C4S3Cl4 (P-1): theory against experiment

Volume. In the lab it is 21.18 Å³/atom (180 K, diffraction). Calculations give 19.02 Å³/atom with PET-OMAD-S+D3(BJ) (machine-learned potential), 21.55 Å³/atom with optPBE-vdW, 18.11 Å³/atom with DFT (LDA), 20.36 Å³/atom with r2SCAN+rVV10, 21 Å³/atom with PET-MAD-S 1.6+D3(BJ) (machine-learned potential), 20.73 Å³/atom with r2SCAN+D3(BJ), 18.68 Å³/atom with PBEsol+D3(BJ), 22.61 Å³/atom with HSE06+D3, 20.31 Å³/atom with rVV10 and 20.84 Å³/atom with HSE06+D3(BJ).